First-principles data

formula, symmetry, system, experimental value, method, remark, result
Ca₂YCu₃, P4/mmm, using the Ca₂YZn₃ cell parameters, -, DFT (PBEsol), -, phonon-limited in-plane resistivity ρab at 300 K 23.98 uOhm cm; c-axis electron-phonon resistivity at 300 K 42.08 uOhm cm; λep 0.518; electron mean free path at 300 K 4.438 nm
Sc₃SiTe₂, Immm, -, -, r2SCAN meta-GGA, -, unit-cell parameter a 4.044 Å; unit-cell edge length b 5.716 Å; cell length c 12.43 Å; mass per unit volume 4.835 g/cm^3; avg. NN distance rNN 2.778 Å
LaNi₄Ga, Cmmm, -, -, SG4, -, D(E) averaged from about 0.2 eV below to about 0.2 eV above EF 0.465 states/eV per atom
ScPt2In, Fm-3m, -, -, r2SCAN meta-GGA, -, mean atomic volume 18 Å³ per atom
YNi2B2C, I4/mmm, -, "resistivity 36 μΩ cm (single crystal, 300 K)", DFT (PBEsol), -, phonon-limited in-plane resistivity ρab at 300 K 25.83 uOhm cm; c-axis electron-phonon resistivity at 300 K 36.93 uOhm cm; λep 0.575; electron mean free path at 300 K 4.231 nm
Li₂HfCl₆, R3̄, uniaxial [112̄0] strain of -3%, -, PET-OMat-S+D3(BJ) (machine-learned potential), -, mean atomic volume 22 Å³ per atom
MgSc2In, Pmmm, -, -, HSE06 hybrid DFT, -, lowest optical-branch frequency at the BZ center (negative for an imaginary mode) 119.9 cm-1
HgCu₄, I4/m, uniaxial [110] strain of -2%, -, PET-OMat-S (machine-learned potential), without LO-TO splitting, highest-frequency Γ mode without LO–TO splitting 188 cm-1
Al₅P₂As₂Sb, R3m, P = 1.5 GPa, -, DFT (PBEsol), -, mean atomic volume 23 Å³ per atom
BaPtSn₂Si, I4mm, -, -, DFT (PBEsol), -, mean atomic volume 24 Å³ per atom
Ag₂CdSiSe₄, I4̄2m, "uniaxial [001] strain of +1%, laterally clamped", -, SevenNet-l3i5+D3(BJ) (machine-learned potential), without LO-TO splitting, highest-frequency Γ mode without LO–TO splitting 405 cm-1
La₃YO, Pm3̄m, -, -, DFT (PBEsol), -, bulk modulus B 58 GPa